{"formula": "lead titanium tin oxide (Pb₂TiSnO₆)", "sg": "Pmm2", "case": "uniaxially strained by -0.5% along [100]", "xc": "PBE", "mean electron effective mass [m_e]": 0.63}
{"formula": "Pd₄SiGe", "sg": "P6̄m2", "xc": "r2SCAN", "density of states within about 0.2 eV of the Fermi level [states/eV per atom]": 0.435}
{"formula": "SnSiO₄", "sg": "C222₁", "xc": "PBE+D3(BJ)", "mean electron effective mass [m_e]": 0.53}
{"formula": "CuMo₃ intermetallic", "sg": "R3̄m", "xc": "SevenNet-0 (machine-learned potential)", "elastic constant C11 [GPa]": 289.3, "elastic constant C12 [GPa]": 278.1, "elastic constant C13 [GPa]": 173.2, "elastic constant C33 [GPa]": 331.7, "elastic constant C44 [GPa]": 27.02}
{"formula": "VCr3B3C", "sg": "Amm2", "case": "-1.6% biaxial strain in the (001) plane", "xc": "PW91", "density of states within about 0.2 eV of the Fermi level [states/eV per atom]": 0.641}
{"formula": "In₂O (diindium monoxide)", "sg": "Pn3̄m", "xc": "PBEsol", "remark": "doubtful", "elastic constant C11 [GPa]": 74.05, "elastic constant C12 [GPa]": 48.49}
{"formula": "BiSbTe₃", "sg": "C2/m", "xc": "PBE+D3(BJ)", "formation energy [eV/atom]": -0.12}
{"formula": "SnF₄ (stannic fluoride)", "sg": "I4/mmm", "case": "biaxial ε_∥ = +0.8%, (001) plane", "xc": "rev-vdW-DF2", "calculated band gap [eV]": 3.05}
{"formula": "SiGe", "sg": "Imm2", "case": "ε_biax = -2.25% in the (100) plane, all other strains zero", "xc": "PET-OMAD-S (machine-learned potential)", "remark": "without LO-TO splitting", "highest zone-center phonon frequency [cm-1]": 506, "measured": "Si0.5Ge0.5 (diamond-type random alloy, Fd-3m): highest zone-centre phonon = 490 cm⁻¹ (film, 300 K, Raman scattering)"}
{"formula": "TlCl (thallous chloride)", "sg": "F4̄3m", "xc": "revPBE", "hole mass (harmonic mean over directions) [m_e]": 1.788, "measured": "TlCl (Pm-3m): hole mass = 0.58 m_e (along [100], polaron mass, X point, parallel to 100, cyclotron resonance)"}
{"formula": "Zr₂As₃PS₁₂", "sg": "Pm", "case": "+1.5% shear deformation between [001] and [010]", "xc": "LDA", "mean electron effective mass [m_e]": 0.75}
{"formula": "lithium magnesium bismuth oxide (LiMg₁₄BiO₁₆)", "sg": "P4/mmm", "case": "biaxial ε_∥ = -1%, (001) plane", "xc": "PBEsol", "energy relative to the unstrained cell [meV/atom]": 2.135, "mean in-plane stress, positive in tension [GPa]": -3.232}